First-principles data

We ran HSE06 on polar orthorhombic (Pca21) HfO2 with Al on 12.5% of the cation sites and F on 6.25% of the anion sites (cell and ions relaxed to zero stress, single Hf28Al4O60F4 SQS cell) (remark: not checked against measurements; a more distorted form of the stress-free polar phase is lower) and found that its lattice parameter a is 5.289 Å, its lattice constant b is 4.983 Å and its c-axis lattice constant is 5.055 Å.
When LaPdGa6 intermetallic [P4/mmm, No. 123] is calculated with r2SCAN, the lattice parameter a is 4.392 Å and the c lattice constant is 7.872 Å. Experiment gives LaPdGa6 (P4/mmm) a = 4.376, c = 7.923 Å (single crystal, single-crystal X-ray diffraction).
When wurtzite AlN co-doped with Mg (25% of cation sites) and Ta (12.5% of cation sites) ((0001) epitaxial film, +2% biaxial strain, alloy modeled by one Al30Mg12Ta6N48 SQS) is calculated with r2SCAN (remark: not checked against measurements), the lattice parameter a is 3.286 Å and the c-axis lattice constant is 4.958 Å.
When Mg [I4/mmm] is calculated with r2SCAN (remark: in this method it relaxed into a higher symmetry; the lattice has imaginary phonons at 295 K in one or more functionals), the lattice parameter a is 3.179 Å and the c lattice constant is 4.498 Å.